Calculated properties

With r2SCAN+U and HSE06, we obtain for ZnSnVF6 in P-31c an electronic permittivity of 2.70, an ionic permittivity of 15.3, a refractive index of 1.64, a birefringence of 0.008, a reflectance below the gap of 0.059 and an electronic polarisability of 11.2 Å³ per formula unit. With r2SCAN+U and HSE06, we obtain for CsFePO₄·6H₂O in Imm2 (remark: has imaginary modes) an electronic permittivity of 2.27, a refractive index of 1.51, a birefringence of 0.003, a reflectance below the gap of 0.041, an electronic polarisability of 18.0 Å³ per formula unit and a highest polar longitudinal frequency of 3339 cm-1. Calculations on F₆NbRb₂ in P3̄m1 with r2SCAN and HSE06 yield an electronic permittivity of 2.18, an ionic permittivity of 4.92, a refractive index of 1.48, a birefringence of 0.016, a reflectance below the gap of 0.037 and an electronic polarisability of 10.2 Å³ per formula unit. With HSE06, we obtain for α-NaFeO2-type BiKSe₂ an electronic permittivity of 8.12, a refractive index of 2.85, a birefringence of 0.899, a reflectance below the gap of 0.231 and an electronic polarisability of 20.1 Å³ per formula unit. Calculations on AgAlO2 in R3m with HSE06 yield an electronic permittivity of 4.66, a refractive index of 2.16, a birefringence of 0.116, a reflectance below the gap of 0.135 and an electronic polarisability of 5.62 Å³ per formula unit. With r2SCAN, we obtain for BaSnF6 in R-3 an electronic permittivity of 2.33, an ionic permittivity of 6.27, a refractive index of 1.53, a birefringence of 0.030, a reflectance below the gap of 0.043 and an electronic polarisability of 8.56 Å³ per formula unit. With HSE06, we obtain for Ga₃InN₄ in P4̄3m an electronic permittivity of 5.63, a refractive index of 2.37, a birefringence of 0.000, a reflectance below the gap of 0.166 and an electronic polarisability of 14.3 Å³ per formula unit. Calculations on PbCrO(BO3) in Pnma with HSE06 yield an electronic permittivity of 4.37, a refractive index of 2.09, a birefringence of 0.152, a reflectance below the gap of 0.124 and an electronic polarisability of 10.8 Å³ per formula unit. Calculations on rubidium nickel chloride (RbNiCl₃) in P6₃/mmc with r2SCAN+U and HSE06 yield an electronic permittivity of 2.90, an ionic permittivity of 5.21, a refractive index of 1.70, a birefringence of 0.090, a reflectance below the gap of 0.067 and an electronic polarisability of 11.6 Å³ per formula unit. As measured, it has a refractive index of 1.693 (at 589 nm, in the basal plane, grain immersion in white light). With HSE06, we obtain for C₂N₇O₆Rb in P1̄ an electronic permittivity of 2.37, a refractive index of 1.54, a birefringence of 0.093, a reflectance below the gap of 0.045 and an electronic polarisability of 16.3 Å³ per formula unit. Calculations on BiCuF₅ in C2/c with r2SCAN and HSE06 (remark: has imaginary modes) yield an electronic permittivity of 2.62, a refractive index of 1.62, a birefringence of 0.104, a reflectance below the gap of 0.056, an electronic polarisability of 9.05 Å³ per formula unit and a highest polar longitudinal frequency of 628 cm-1. Calculations on PrCrTeO6 in P-31c with HSE06 yield an electronic permittivity of 3.77, a refractive index of 1.94, a birefringence of 0.121, a reflectance below the gap of 0.102 and an electronic polarisability of 13.6 Å³ per formula unit. Calculations on Cl₆FeK₃Na in C2/c with r2SCAN+U+rVV10 and HSE06 yield an electronic permittivity of 2.57, an ionic permittivity of 3.00, a refractive index of 1.60, a birefringence of 0.005, a reflectance below the gap of 0.054 and an electronic polarisability of 22.9 Å³ per formula unit. In the lab, Cl6FeK3Na (phase not stated) shows a refractive index of 1.589. In the lab, Cl6FeK3Na (rinneite, R-3c) shows a size of the birefringence of 0.001 (single crystal, at 589 nm).